Calculated properties

| Compound | Symmetry | Case | Theory | Remark | Result | lab value |
|---|---|---|---|---|---|---|
| In₂AlAs₃ | P3m1, #156 | - | GLLB-SC | - | calculated smallest direct gap 0.841 eV | - |
| ordered In₀.₇₅Ga₀.₂₅Te₀.₈₇₅S₀.₁₂₅ | Amm2, #38 | under uniaxial strain of -1% in the [100] direction | GGA-PBE | - | E(ε) − E(0) 0.519 meV atom⁻¹; uniaxial stress (+ tensile, − compressive) -0.490 GPa | - |
| PbTiN2 | R-3m | - | MACE-MPA-0 (machine-learned potential) | - | bulk modulus K 133 GPa | - |
| KMnP | P4/nmm, #129 | - | GGA-PBE | not the ground state | near-Fermi-level density of states (DOS, window half-width ≈ 0.2 eV) 0.745 states/eV per atom; spin polarisation near the Fermi level -45.10 %; maximum site-projected spin moment 1.755 μ_B | ordered moment 3.96 μB (powder, for Mn, 12 K, neutron diffraction) |
| zinc-blende AlN | - | in the GaN lattice | GGA-PBEsol | doubtful | hole effective mass (harmonic mean over directions) 0.599 mₑ | - |
| Lu₄Ti₃O₁₂ | R3̄, #148 | -3% biaxial (0001) strain at constant perpendicular cell length | GGA-PBEsol | - | E(ε) − E(0) 36.27 meV atom⁻¹; average in-plane stress (σxx + σyy)/2 (tensile > 0) -18.15 GPa | - |
| Ti₂MoCu₃ | P3m1, #156 | - | EAM (force field) | doubtful: it relaxed to a cell whose proportions differ from the given one's by over 8%; without LO-TO splitting | maximum zone-center phonon frequency (no LO-TO splitting) 271 cm-1 | - |
| NbWSe₄ | P3̄m1, #164 | - | GFN1-xTB (tight binding) | - | mean atomic volume 18 Å^3/atom | - |
| Fe₃Co₅ | Amm2, #38 | - | MEAM (force field) | - | bulk modulus K 205 GPa | - |
| ordered BaZr₀.₅Hf₀.₅O₃ | P4/mmm, #123 | - | MACE-MPA-0+D3(BJ) (machine-learned potential) | - | E_f -3.5 eV/atom | - |
| CdGeSb2Se5 | P3m1 | - | rev-vdW-DF2 | - | unit-cell edge length a 4.060 angstrom; unit-cell edge length c 15.94 angstrom; mass density 6.009 g/cm^3; ⟨dNN⟩ 2.819 angstrom; shortest Cd–neighbor distance in the first coordination shell 2.833 angstrom; maximum distance from Cd to its first-shell neighbors 2.848 angstrom | - |
| VOTe | Cmmm, #65 | - | r²SCAN | - | net magnetization 0.5 Bohr magnetons per atom | - |